Simulation summary

With r2SCAN meta-GGA, we obtain for NaCuH2Se2 [C2, #5] (remark: doubtful: it relaxed to a cell whose proportions differ from the given one's by over 8%) an enthalpy of formation of -0.30 eV/atom.

With HSE06 hybrid DFT, we obtain for Bi4O3S3 [P2/m, #10] (using the Y4O3S3 cell parameters) (remark: doubtful: a control may not isolate what it is meant to, or may not be quite as described) a computed smallest valence-to-conduction band gap at the same k-point of 1.130 eV.

With GLLB-SC, we obtain for AlBAs2 [R3m, #160] (uniaxial [1-100] strain of +3.6%) a conduction-band effective mass of 0.09 m₀.

Calculations on Ba2BiTaO6 [R-3] (+2% uniaxial strain along [1-100]) with HSE06@PBE (remark: doubtful: the cells may differ in a second way, such as a distortion that only some of them made, so their differences needn't come from the stated change) yield a computed smallest valence-to-conduction band gap at the same k-point of 3.627 eV. As measured, Ba2BiTaO6 (R-3) has a band gap of 3.2 eV (film, 40 nm, optical absorption).

With MACE-MPA-0 (machine-learned potential), we obtain for CuMn2InTe4 [I-42m, #121] a volume of 31.9 Å³/atom.

With DFT (PBEsol), we obtain for SiGe5N8 [Pm, #6] (uniaxial [001] strain of +0.75%) a softest optical mode frequency at q = 0 (negative if unstable) of 109.3 1/cm.

Calculations on HfNi2Sb [P63/mmc] (+1.5% biaxial strain in the (11-20) plane) with DFT (PBE) yield a lattice parameter along the a axis of 4.249 Å, a lattice parameter c of 8.392 Å, a crystal density of 10.73 g/cm^3, an average nearest-neighbor distance of 2.596 Å, a shortest bond length from Hf to its first coordination sphere of 2.731 Å and a largest Hf–ligand distance in the first coordination shell of 3.263 Å.

Calculations on Hf4AlN3 [P63/mmc, #194] with DFT (PBEsol) yield an enthalpy of formation of -1.61 eV/atom.

With DFT (PBEsol), we obtain for wurtzite gallium phosphide [P63mc, #186] a volume of 20.1 Å³/atom. Experimentally, GaP (F-43m) has a volume of 20.24 Å³/atom (diffraction).

With PET-OMAD-S (machine-learned potential), we obtain for B2 RuZr a volume of 16.8 Å³/atom. Experimentally, it has a volume of 17.16 Å³/atom (diffraction).

Calculations on TaVO5 [P2/m, #10] with HSE06 hybrid DFT yield a computed smallest valence-to-conduction band gap at the same k-point of 2.287 eV.

With DFT (PBEsol), we obtain for an atomically thin sheet of SnSe2 (tin diselenide) (both in-plane lattice constants changed by +1.5%) (remark: without LO-TO splitting) an ω_max(Γ) of 252 1/cm.

Calculations on Ag [Im-3m] with WC yield an electronic DOS in a window of about ±0.2 eV centered on the Fermi energy of 0.290 states/eV per atom and an average electron speed at the Fermi level of 13.59 10⁵ m/s.

Calculations on Ge2HfTiO6 [Fm-3m, #225] with DFT (PBE) yield a conduction-band effective mass of 0.27 m₀.

With DFT (PBE), we obtain for In2GaAlO6 [P-6m2, #187] ((0001)-plane biaxial strain: +0.5%) a lattice parameter along the a axis of 3.346 Å, a lattice parameter c of 12.07 Å, a crystal density of 5.995 g/cm^3, an average nearest-neighbor distance of 1.986 Å, a shortest bond length from Al to its first coordination sphere of 1.884 Å and a largest Al–ligand distance in the first coordination shell of 1.932 Å.

Calculations on β-gallium oxide with HSE06@PBE yield a computed electronic band gap of 4.01 eV. When Ga2O3 (C2/m) is measured, the band gap is 4.85 eV (300 K).

Calculations on half-Heusler MnCoSb [F-43m, #216] with DFT (PBE) yield an electronic DOS in a window of about ±0.2 eV centered on the Fermi energy of 0.590 states/eV per atom, an average electron speed at the Fermi level of 3.293 10⁵ m/s, a spin polarisation in the vicinity of the Fermi level of 85.58 % and a maximum spin magnetic moment on a single atom of 3.209 Bohr magnetons.

With LAK, we obtain for Pt2Si3 [P63/mmc] (+2% uniaxial strain along [1-100]) a computed electronic band gap of 0.00 eV.

With MS2, we obtain for zinc-blende cadmium sulfide [F-43m, #216] a computed smallest valence-to-conduction band gap at the same k-point of 1.416 eV. In experiments on CdS (F-43m), the band gap is 2.42 eV (sphalerite, 298 K).

With DFT (PBE), we obtain for Ag2TaNbO6 [Cm] an enthalpy of formation of -1.93 eV/atom.

Calculations on Zn4SeTe3 [P3m1] with RPBE yield an enthalpy of formation of -0.43 eV/atom.

Calculations on Mg4CdNiO6 [P2/m] with DFT-LDA yield a maximum spin magnetic moment on a single atom of 1.510 Bohr magnetons.

Calculations on Zn7S4Se3 [R3m, #160] ((0001)-plane biaxial strain: +2.4%) with optB88-vdW yield a strain-induced change in total energy of 9.769 meV/atom and a half-trace of the in-plane stress tensor (compression negative) of 2.886 GPa.

Calculations on CuFeSe2 (copper iron selenide) [R-3m, #166] (C2/m before relaxation) with PW91 (remark: doubtful: it includes the strain energy of another functional's geometry) yield an energy difference ΔE with respect to the R-3m phase of 0.08 meV/atom.

With DFT (PBE), we obtain for an atomically thin sheet of MoReS4 (both in-plane lattice constants changed by -2.4%) a computed electronic band gap of 0.00 eV.

Calculations on Ru (ruthenium) (under 2 GPa) with DFT (PBEsol) yield a volume of 13.2 Å³/atom. As measured, Ru (P63/mmc) at ambient pressure has a volume of 13.57 Å³/atom (diffraction).

With DFT (PBEsol), we obtain for rock-salt hafnium nitride [Fm-3m, #225] ((001)-plane biaxial strain: -1.2%) a softest optical mode frequency at q = 0 (negative if unstable) of 498.3 1/cm.

With r²SCAN+rVV10, we obtain for Y3TiO6 [P-62m] (+1% biaxial strain in the (0001) plane) an electronic DOS in a window of about ±0.2 eV centered on the Fermi energy of 0.399 states/eV per atom, a spin polarisation in the vicinity of the Fermi level of 77.61 % and a maximum spin magnetic moment on a single atom of 0.675 Bohr magnetons.

With HSE06@PBE, we obtain for GaAl2PAs2 [I-4m2, #119] (under 2 GPa) a computed electronic band gap of 2.01 eV.

With DFT (PBE), we obtain for GeSi2N4 [P21/m, #11] ((100)-plane biaxial strain: +1%) a largest N–ligand distance in the first coordination shell of 1.866 Å and an out-of-plane strain ε⊥ for the (100) orientation of -0.730 %.

Calculations on Ti2Ru4PtAl3 [R3m] (-3% uniaxial strain along [0001]) with DFT-LDA yield an electronic DOS in a window of about ±0.2 eV centered on the Fermi energy of 0.321 states/eV per atom, a strain-induced change in total energy of 12.78 meV/atom and a longitudinal stress in uniaxial tension (+) or compression (−) of -10.48 GPa.

Calculations on Heusler MgNi2In [Fm-3m] with AM05 yield a volume of 14.2 Å³/atom.